First-principles data

## B4 MgO
DFT-HSE06 results
calculated bandgap energy: 5.09 eV
experiment: MgO (Fm-3m): band gap = 7.8 eV

## Nb4Zr2C3N3 (P3m1)
WC results
calculated bandgap energy: 0.00 eV